Calculated properties

formula  symmetry  case  functional  remark  result  measured
Mn₅Ge (manganese germanide)  Cmmm  -  WC  doubtful  net magnetic moment 0.50 μB/atom  -
B₄N₂PAs  R3m  under uniaxial strain of +2.4% in the [112̄0] direction, other dimensions fixed  HSE  -  computed band gap 0.67 eV  -
GaAlS3  Cmc21  -  MACE-MPA-0+D3(BJ) (machine-learned potential)  -  bulk modulus 45 GPa  -
Ti₃Si₄ (titanium silicide)  I4/mmm  at the lattice parameters of W₃Si₄  GGA-PBEsol  -  computed band gap 0.00 eV  -
D022 TaPt₃  -  -  LDA (VWN)  -  density of states within about 0.2 eV of the Fermi level 0.402 states/eV per atom; mean Fermi velocity 5.172 10⁵ m/s  -
intermetallic Mg₂Sc₂Cu₃Zn  P4̄m2  -  HSE12s  -  density of states within about 0.2 eV of the Fermi level 0.567 states/eV per atom  -
L12 Pd₃Au  Pm3̄m  -  HSE  -  computed band gap 0.00 eV  -
HgMg₃TeSe₃  Amm2  -  GGA-PBEsol  -  bulk modulus 45 GPa  -
B₃AlPSb₃  R3m  -  vdW-DF-cx  doubtful: it includes the strain energy of another functional's geometry  formation energy 0.37 eV/atom  -
CuGaSeS  Cc  -  PET-OMAD-S (machine-learned potential)  -  transverse speed of sound in a polycrystal 2.426 km/s; elastic Debye temperature 299.0 K  -
LiSc2NbO6  R3  +1.5% biaxial strain in the (0001) plane  HSE  -  strain normal to the (0001) plane -0.847 %  -
Sr₂BiSbO₆  R3̄  at 4 gigapascals  r²SCAN  -  static dielectric constant 26.8  -
niobia  C2/m  +2% uniaxial deformation along [001]  r²SCAN  -  volume 17.6 Å³/atom  unstrained Nb2O5 (C2/m): volume = 14.64 Å³/atom (diffraction)
intermetallic ZrCuGa₅  P4/mmm  -  r²SCAN  -  formation energy -0.26 eV/atom  -
ZnAl₄Si (zinc aluminum silicide)  I4₁/amd  -  LAK  doubtful: it includes the strain energy of another functional's geometry  formation energy 0.20 eV/atom  -
AgTlGeCl₆  P312  -  HSE  -  mean electron effective mass 1.12 m_e  -
K₃LuBi₂O₈ (potassium lutetium bismuth oxide)  P3̄m1  -  r²SCAN  -  hole mass (harmonic mean over directions) 0.927 m_e  -
KNaLiVSe₄  I4̄  -  GGA-PBEsol  doubtful  static dielectric constant 12.1  -
intermetallic AlSc₄Zr  P4/mmm  -  rMS-RPBEl  -  formation energy -0.14 eV/atom  -
intermetallic Sc₄Au₃In  R3̄m  at 4.5 gigapascals  PET-OMat-S (machine-learned potential)  -  lowest optical phonon at the zone centre (negative if imaginary) 30.78 cm⁻¹  -
CV₂  P3̄m1  +5.4% [0001]/[11̄00] shear strain  r²SCAN  -  density of states within about 0.2 eV of the Fermi level 0.495 states/eV per atom; mean Fermi velocity 2.758 10⁵ m/s; energy relative to the unstrained cell 3.932 meV/atom; shear stress 0.885 GPa  -
tetragonal TaNi₃  -  -2.4% equibiaxial strain in (100)  PET-OMat-S (machine-learned potential)  -  volume 12.1 Å³/atom  unstrained TaNi3 (I4/mmm): volume = 12.26 Å³/atom (diffraction)
TiVP (titanium vanadium phosphide)  Pmmn  -  MACE-MPA-0 (machine-learned potential)  doubtful  formation energy -1.10 eV/atom  -
ZnInGaS₃Te  P1  -  GGA-PBEsol  -  volume 24.5 Å³/atom  -
Sb₂S₂Se  R3̄m  at 1.5 gigapascals  optPBE-vdW  -  lowest optical phonon at the zone centre (negative if imaginary) 55.89 cm⁻¹  -
nickel carbodiimide  Cmcm  -  BLYP  doubtful: it includes the strain energy of another functional's geometry  formation energy 0.17 eV/atom  -
PtNiSe₄ (platinum nickel selenide)  C2/m  -  rVV10  -  density of states within about 0.2 eV of the Fermi level 0.430 states/eV per atom; shear modulus (Hill average) 27.64 GPa; Young's modulus (Hill average) 71.75 GPa; Poisson's ratio (Hill average) 0.298  -
cadmium cyanamide  R3̄m  -1% equibiaxial strain in (0001)  GGA-PBEsol  -  energy relative to the unstrained cell 1.083 meV/atom; mean in-plane stress, positive in tension -1.350 GPa  -
Sb₃Al₂N₅  I4̄m2  -  r²SCAN  doubtful: two programs disagree under PBEsol  formation energy -0.12 eV/atom  -
intermetallic Li₂RhGa  F4̄3m  -  HSE  -  density of states within about 0.2 eV of the Fermi level 0.279 states/eV per atom; mean Fermi velocity 9.229 10⁵ m/s  -
chalcopyrite lithium indium sulfide  -  -  GGA-PBEsol  without LO-TO splitting  highest zone-center phonon frequency 379 cm-1  LiInS2 (Pna21): highest zone-centre phonon = 400.4 cm⁻¹ (single crystal, polarized infrared reflectivity fit)
RbInO₂ (rubidium indium oxide)  R3̄m  +1.5% uniaxial deformation along [0001]  HSE  -  computed band gap 3.56 eV  -